First-principles data

According to DFT-PBEsol, Cs2NaAlCl6 in Fm-3m, No. 225 has an electron effective mass m* of 0.43 m_0. According to PET-OMat-S (machine-learned potential), SrTiNi2Zn in Amm2, No. 38 (-1% biaxial strain in the (001) plane) has an E_strained − E_unstrained of 0.766 meV atom⁻¹ and an average of the two in-plane principal stresses (tension taken as positive) of -0.695 GPa. According to DFT-PBEsol, CuInAsCl in I212121, No. 24 (-1% biaxial strain in the (100) plane) has a maximum first-shell bond length around copper of 2.416 Å and a (100) out-of-plane strain of 1.255 %. According to SevenNet-0 (machine-learned potential), InAlAsSb in R3m, No. 160 (remark: without LO-TO splitting) has a maximum zone-center phonon frequency (no LO-TO splitting) of 300 cm^-1. At the DFT-PBE level, an isolated sheet of ordered In0.75Ga0.25Se (remark: doubtful) shows a CBM depth below vacuum of 4.53 eV. At the DFT-PBE level, corundum-type Rh2O3 (remark: without LO-TO splitting) shows a maximum zone-center phonon frequency (no LO-TO splitting) of 589 cm^-1. At the DFT-r2SCAN level, NiSc in Pm-3m (+3% biaxial strain in the (001) plane) shows a lowest zone-centre optic mode frequency (negative when imaginary) of 187.0 cm^-1. At the DFT-PBEsol level, B6Sb in R-3m, No. 166 shows an electron effective mass m* of 0.22 m_0. In the lab, Ni2GeO4 (Fd-3m) shows an ordered moment of 2.2 μB (spinel, for Ni, neutron diffraction). According to DFT-r2SCAN, Ni2GeO4 in Fd-3m has a largest local spin magnetic moment μ_spin of 1.680 μ_B. According to optB88-vdW, an isolated sheet of WSSe has a calculated energy band gap of 1.69 eV. At the DFT-PBE level, Ca3Fe2AlSi3 in P63/mmc, No. 194 shows a volume of 20.8 Å^3/atom. According to DFT-r2SCAN, GeCSi6 in R3, No. 146 (-3% biaxial strain in the (0001) plane) (remark: doubtful) has an E_strained − E_unstrained of 19.36 meV atom⁻¹. According to PBE+D3(BJ), TiMoS4 in P-6m2, No. 187 (on the lattice of WMoS4) (remark: doubtful) has a DOS within ~0.2 eV of EF of 0.155 states/eV per atom. Measurements on GeS (Pnma) find a volume of 20.48 Å³/atom (diffraction). At the MACE-MPA-0 (machine-learned potential) level, cubic GeS in Fm-3m, No. 225 shows a volume of 20.3 Å^3/atom. At the LAK level, GeZrO3 in Pm-3m, No. 221 shows a calculated direct gap Eg,dir of 2.177 eV. According to PET-MAD-S 1.6 (machine-learned potential), Zn2SeTe in P-4m2 (-0.5% biaxial strain in the (100) plane) has a volume of 25.4 Å^3/atom. At the DFT-PBE level, Ni3Sn2Bi2 in Cm (-1% uniaxial strain along [100]) shows a DOS within ~0.2 eV of EF of 0.511 states/eV per atom, an E_strained − E_unstrained of 0.698 meV atom⁻¹ and an axial stress under uniaxial loading (tensile positive) of -1.022 GPa. According to DFT-PBE, 2H-LiNbS2 (remark: without LO-TO splitting) has a maximum zone-center phonon frequency (no LO-TO splitting) of 444 cm^-1. At the HSE06@PBE level, CsInOS in Pmm2 (at 4.5 GPa) shows a calculated energy band gap of 1.41 eV. At the PBE+D3(BJ) level, AlBAs2 in P-6m2, No. 187 shows a lowest zone-centre optic mode frequency (negative when imaginary) of -198.2 cm^-1. At the DFT (LDA) level, HfZrSe2Te2 in P-3m1, No. 164 shows a DOS within ~0.2 eV of EF of 0.256 states/eV per atom. According to DFT-r2SCAN, SrHg2PAs in P4mm, No. 99 has a formation energy of -0.33 eV per atom. According to PBE+D3(BJ), InNbS2Se2 in Pm, No. 6 has a formation energy of -0.63 eV per atom. As measured, unstrained Ag2S (P21/c) has a band gap of 1.1 eV (approximate). At the PW91 level, Ag2S in Cmcm, No. 63 (-1.6% biaxial strain in the (001) plane) (remark: doubtful: it relaxed to a cell whose proportions differ from the given one's by over 8%) shows a calculated direct gap Eg,dir of 0.977 eV.